Ca<sub>2</sub>S<sub>5</sub>O [C2] was studied in hybrid DFT (HSE06), where its mean atomic volume equals 21.9 A^3/atom.
Within DFT (r2SCAN), HfTaN [P3m1] is found to have a mean atomic volume of 14.3 A^3/atom.
Within DFT-PBEsol, FeAl [Imma] is found to have a mean atomic volume of 12.2 A^3/atom. In the lab, FeAl (Pm-3m) shows a volume of 12.32 Å³/atom (diffraction).
Within EAM (force field), the Pt-Co compound PtCo<sub>3</sub> [Pm-3m] is found to have a mean atomic volume of 11.9 A^3/atom.
K<sub>3</sub>NaN<sub>4</sub>Br<sub>2</sub> [Cm] was studied in DFT-PBEsol, where its mean atomic volume equals 23.2 A^3/atom.
ZnAgGaSe<sub>2</sub>S [P1] was studied in DFT (r2SCAN), where its mean atomic volume equals 23.0 A^3/atom.
Within DFT (r2SCAN), Cu<sub>4</sub>Fe<sub>2</sub>SiGeS<sub>8</sub> [Pm] is found to have a mean atomic volume of 18.2 A^3/atom.
chalcopyrite ZnSiP<sub>2</sub> [I-42d] was studied in DFT-PBEsol, where its mean atomic volume equals 18.7 A^3/atom.
ordered PbZnSe0.5S0.5Te [Pm, #6] was studied in PET-MAD-S 1.6 (machine-learned potential), where its mean atomic volume equals 28.9 A^3/atom.
GaAlPN [Pmm2] was studied in BLYP, where its mean atomic volume equals 16.4 A^3/atom.
NdNi4Cd [F-43m] was studied in MACE-MPA-0 (machine-learned potential), where its mean atomic volume equals 15.2 A^3/atom.
Within DFT (r2SCAN), scandium indium nitride (ScIn<sub>2</sub>N<sub>3</sub>) [P3m1] (+2% biaxial strain in the (0001) plane) is found to have a mean atomic volume of 15.7 A^3/atom.
Within DFT (LDA), the Co-Ga-Al compound CoGaAl<sub>2</sub> [Cmcm] is found to have a mean atomic volume of 13.5 A^3/atom.
Within hybrid DFT (HSE06), La<sub>6</sub>Sb<sub>2</sub>BiAs<sub>3</sub> [C2] is found to have a mean atomic volume of 32.4 A^3/atom.
Within rev-vdW-DF2, ordered PbGe<sub>0.5</sub>Si<sub>3.5</sub> [Imm2] is found to have a mean atomic volume of 24.2 A^3/atom.
Within hybrid DFT (HSE06), barium copper arsenide (BaCu<sub>4</sub>As<sub>2</sub>) [Cmmm] (+2.4% biaxial strain in the (100) plane) is found to have a mean atomic volume of 19.6 A^3/atom. Experiment gives unstrained BaCu4As2 (R-3m) a volume of 18.09 Å³/atom (diffraction).
cadmium mercury zinc telluride (CdHg<sub>4</sub>Zn<sub>3</sub>Te<sub>8</sub>) [R3m] was studied in hybrid DFT (HSE06), where its mean atomic volume equals 32.9 A^3/atom.
cesium lithium bismuth bromide (CsLi<sub>2</sub>BiBr<sub>6</sub>) [R-3] was studied in r2SCAN+D3(BJ), where its mean atomic volume equals 36.3 A^3/atom.
AlB<sub>5</sub>P<sub>5</sub>As [Pm] (+1% uniaxial strain along [010]) was studied in rMS-RPBEl, where its mean atomic volume equals 13.6 A^3/atom.
the Nb-Ru compound Nb<sub>3</sub>Ru [P4/mmm] was studied in OFR2, where its mean atomic volume equals 16.6 A^3/atom.
ordered ZnSe<sub>0.5</sub>Te<sub>0.5</sub> [I-42d] was studied in DFT (r2SCAN), where its mean atomic volume equals 25.5 A^3/atom.
As2SiO5 [Cmc21] was studied in DFT-PBEsol (remark: doubtful), where its mean atomic volume equals 13.8 A^3/atom.
Within rMS-RPBEl, B11 TiAu (+2.4% uniaxial strain along [001]) is found to have a mean atomic volume of 16.9 A^3/atom. In the lab, unstrained TiAu (Pm-3m) shows a volume of 17.23 Å³/atom (diffraction).
ordered Zn<sub>0.5</sub>Cd<sub>0.5</sub>O [P-6m2] was studied in HSE12s, where its mean atomic volume equals 13.5 A^3/atom.
Within DFT-PBEsol, SiZr<sub>2</sub>TiO<sub>8</sub> [Cmm2] is found to have a mean atomic volume of 10.8 A^3/atom.
Within DFT-PBEsol, Zr4V4SiGe3 [I4mm] is found to have a mean atomic volume of 16.3 A^3/atom.
Within hybrid DFT (HSE06), PrOF [P4/nmm] is found to have a mean atomic volume of 13.3 A^3/atom.
Within DFT-PBEsol, the La-Ag-Cu compound La<sub>2</sub>AgCu [Amm2] is found to have a mean atomic volume of 25.5 A^3/atom.
Heusler MnFe<sub>2</sub>Ga was studied in DFT-PBEsol (remark: not the ground state), where its mean atomic volume equals 11.1 A^3/atom.
In<sub>2</sub>Al<sub>2</sub>NP<sub>3</sub> [Amm2] (-4.5% biaxial strain in the (001) plane) was studied in hybrid DFT (HSE06), where its mean atomic volume equals 19.2 A^3/atom.
Within PET-MAD-S 1.6 (machine-learned potential), ordered W<sub>0.75</sub>Mo<sub>0.25</sub>C [Cmm2] is found to have a mean atomic volume of 10.5 A^3/atom.
Within r2SCAN+D3(BJ), cadmium mercury sulfide (CdHg<sub>2</sub>S<sub>3</sub>) [P1] is found to have a mean atomic volume of 22.7 A^3/atom.